Calculated properties

CGe$_2$Si$_2$ (Imm2, No. 44) by DFT (r2SCAN) => cell volume per atom 17 Å3/atom
GeY (F$\bar{4}$3m, No. 216) by optB88-vdW => cell volume per atom 34 Å3/atom
ZrMoS4 (C2/m) by DFT (LDA) => cell volume per atom 18 Å3/atom
Al$_2$Bi$_3$Ga (P3m1, No. 156) by PET-OMat-S (machine-learned potential) => cell volume per atom 34 Å3/atom
AuK$_2$LiTe$_2$ (C2/m, No. 12) by DFT-PBEsol => cell volume per atom 36 Å3/atom
Se$_3$Ti (Cmcm, No. 63), -1.2% biaxial strain in the (010) plane by rev-vdW-DF2 => cell volume per atom 21 Å3/atom
C$_{12}$H$_8$N$_2$O$_4$ (P$\bar{1}$, No. 2), at 4 GPa by HSE06+D3 => cell volume per atom 8 Å3/atom [experiment: C12H8N2O4 (P-1) at ambient pressure: volume 9.78 Å³/atom (298 K, diffraction)]
Y2ZnPtO6 (C2/m) by hybrid DFT (HSE06) => cell volume per atom 12 Å3/atom